Simulation summary

[DFT-PBEsol] MnCoGe (space group P63/mmc), -1% biaxial strain in the (0001) plane: density of states within about 0.2 eV of the Fermi level = 0.810 states/eV per atom, spin polarisation near the Fermi level = -13.03 %, largest spin moment on one atom = 2.437 μB, energy relative to the unstrained cell = 3.814 meV/atom, mean in-plane stress, positive in tension = -4.993 GPa [expt.: MnCoGe (hexagonal Ni2In-type, P63/mmc): ordered moment = 2.4 μB (for Mn, NMR)]
[DFT-HSE06] Sn3S4Se2, sheet: theoretical band gap = 1.8 eV
[DFT-PBE] Cs2CdSe2O6 (space group R-3m, No. 166) (remark: doubtful): hole mass (harmonic mean over directions) = 3.266 m_e
[MACE-MPA-0 (machine-learned potential)] BaAu4Sb2 (space group R-3m): volume = 26 Å³ per atom
[DFT-HSE06] lead monoxide, 2D sheet: theoretical band gap = 3.7 eV
[DFT-PBE] Ti3Ni3SiGe2 (space group P-62m): density = 6.623 g/cm³, mean distance to the nearest neighbour = 2.459 Å, lattice constant a = 6.235 Å, lattice constant c = 3.671 Å, mean distance from the Ni site to its 12 nearest neighbours = 2.673 Å
[DFT-PBE] body-centered cubic nickel: density = 8.881 g/cm³, mean distance to the nearest neighbour = 2.425 Å, lattice constant a = 2.800 Å, shortest distance from Ni to another atom = 2.425 Å [expt.: Ni (Fm-3m): density = 8.9 g/cm³ (fibre); Ni (Im-3m): a = 2.82 Å (film, 3.5 nm, grazing-angle XRD)]
[GW (G0W0 from PBEsol)] ordered Sc0.5Ga0.5N (space group P3m1, No. 156): theoretical band gap = 2.9 eV
[SevenNet-l3i5 (machine-learned potential)] Hf4Sn2SiGeO16 (space group P-4m2, No. 115): volume = 12 Å³ per atom
[SevenNet-l3i5 (machine-learned potential)] M'-LuTaO4 (space group P2/c), +1.5% uniaxial strain along [010]: energy relative to the unstrained cell = 0.807 meV/atom, uniaxial stress, positive in tension = 1.425 GPa
[DFT-PBEsol] HgZn3S2Se2 (space group P3m1, No. 156): volume = 22 Å³ per atom
[HSE06@PBE] Na6AsPS4Se4 (space group P1): theoretical smallest direct gap = 1.961 eV